Simulation summary

* Cu2CrGeSe4 (space group Pmn21, no. 31): DFT-r2SCAN formation energy from the elements -0.34 eV per atom
* C11H24Cl6In2Te2 (space group P-1, no. 2): HSE06+D3 electron effective mass m* 1.57 mₑ
* Ga2AlAs2P (space group P3m1): GAM (remark: doubtful) direction-averaged optical dielectric constant 10.83, static refractive index n(0) averaged over directions 3.291
* Sr2Se3 (space group P-1, no. 2): DFT-r2SCAN bulk modulus 42 GPa
* AuAs3O8 (space group C2/m, no. 12): DFT-r2SCAN (remark: doubtful) hole effective mass (harmonic mean over directions) 3.915 mₑ
* Mg2Sc2Co (space group I4/mmm, no. 139), at 4 GPa: DFT-PBEsol (remark: doubtful: the k-mesh, or the interpolation on it, may be too coarse) N(E) within ~0.2 eV of EF 0.557 states/eV per atom, highest spin magnetic moment among all atomic sites 0.605 Bohr magnetons
* MnBSn (space group P21/m): DFT (LDA) N(E) within ~0.2 eV of EF 0.589 states/eV per atom
* YPd2Bi (space group Pm-3m): WC (remark: doubtful) N(E) within ~0.4 eV of EF 0.370 states/eV per atom
* TiS3 (space group P21/m, no. 11), +4.5% shear strain between [010] and [001]: SCAN+rVV10 calculated energy gap 0.50 eV [experiment: unstrained TiS3 (P21/m): band gap = 0.9 eV (77 K, photocurrent spectroscopy)]
* hexagonal Mn3Ge, -0.75% uniaxial strain along [0001]: MS-PBEl net magnetic moment μ 2.45 μB per atom [experiment: unstrained Mn3Ge (D0_22, I4/mmm): saturation moment per atom = 0.23 μB (298 K, composition Mn3.4Ge)]
* C2As2F12N2Te4 (space group P21/c), at 4 GPa: rVV10 calculated energy gap 1.18 eV
* AgSbSe (space group Pnma): DFT-HSE06 length of lattice vector a 12.94 Å, unit cell dimension b 4.326 Å, c lattice constant 6.375 Å, theoretical density 5.744 g/cm3, average nearest-neighbor distance 2.586 Å, minimum first-shell distance around Sb 2.551 Å
* MgTiZnGa (space group Pmmm): vdW-DF-C09 bulk modulus 95 GPa
* HfNbF6 (space group Fm-3m, no. 225), -0.5% biaxial strain in the (111) plane: DFT-r2SCAN N(E) within ~0.2 eV of EF 1.347 states/eV per atom, strain energy -0.083 meV/atom, average in-plane normal stress (+ tensile, − compressive) 0.098 GPa
* Ti8CdCu3 (space group C2/m, no. 12), +2.4% uniaxial strain along [001], other dimensions held: DFT-PBEsol N(E) within ~0.4 eV of EF 0.936 states/eV per atom, strain energy 4.790 meV/atom, uniaxial tensile stress (negative in compression) 4.158 GPa
* NaAgTlAlS4 (space group I-4), on the lattice of CuAgTlAlS4: DFT-PBEsol electron effective mass m* 0.26 mₑ
* Se (space group C2/c, no. 15): r2SCAN+D3(BJ) volume per atom 29.4 A^3/atom [experiment: Se (P21/c): volume = 30.28 Å³/atom (diffraction)]
* HfTi2Pt4Sb4 (space group Ama2): OFR2 calculated energy gap 0.92 eV
* W2S (space group C2/m): DFT-PBEsol formation energy from the elements -0.10 eV per atom
* RhAg3Cu4 (space group I4/mmm, no. 139): DFT (LDA) calculated energy gap 0.00 eV
* Ni12AlBi3 (space group P4/mmm): SevenNet-0 (machine-learned potential) Hill shear modulus 48.50 GPa, Young's modulus (Voigt–Reuss–Hill average) 130.8 GPa, single-crystal elastic constant C11 203.6 GPa, single-crystal elastic constant C12 112.3 GPa, single-crystal elastic constant C13 116.0 GPa, single-crystal elastic constant C33 194.0 GPa
* Mn5Ni (space group P-62m, no. 189): MS-B86bl formation energy from the elements 0.18 eV per atom
* KCaNb2O6 (space group Cmmm, no. 65), +3% shear strain between [010] and [001]: DFT-PBEsol N(E) within ~0.2 eV of EF 0.175 states/eV per atom, strain energy 2.586 meV/atom, shear stress 2.291 GPa
* MgIn2 (space group I4/mmm, no. 139), +1.5% uniaxial strain along [110]: DFT-PBEsol (remark: without LO-TO splitting) highest phonon wavenumber at q = 0 (without LO–TO splitting) 184 cm-1
* Sc4IrCo (space group P4/mmm, no. 123): DFT-PBEsol theoretical density 6.295 g/cm3, average nearest-neighbor distance 2.699 Å, length of lattice vector a 3.086 Å, c lattice constant 11.94 Å, ⟨dNN⟩ (Ir site, 8-fold coordination) 2.744 Å
* GeSiC2 (space group R3m, no. 160): DFT (LDA) N(E) within ~0.2 eV of EF 0.170 states/eV per atom
* AuCl3 (space group P21/c), at 1.5 GPa: r2SCAN+D3(BJ) volume per atom 23.8 A^3/atom [experiment: AuCl3 (P21/c) at ambient pressure: volume = 26.81 Å³/atom (diffraction)]
* YPt2Ge2 (space group P4/nmm, no. 129), at 12 GPa: DFT-PBEsol dilatation ΔV/V -7.526 %
* C14H4Se12 (space group P-1, no. 2), on the lattice of C14H4S12: r2SCAN+D3(BJ) average nearest-neighbor distance 1.486 Å, ⟨dNN⟩ (Se site, 2-fold coordination) 1.888 Å
* In7Bi3As2Sb2 (space group R3m, no. 160): DFT-r2SCAN formation energy from the elements -0.18 eV per atom
* Mg7Sn (space group Fm-3m, no. 225), +1% biaxial strain in the (001) plane: DFT-PBEsol volume per atom 22.7 A^3/atom
* FeAl (space group Pnma, no. 62): rev-vdW-DF2 (remark: doubtful: it includes the strain energy of another functional's geometry) formation energy from the elements -0.27 eV per atom [experiment: FeAl (B2, Pm-3m): formation enthalpy = -50 kJ/mol]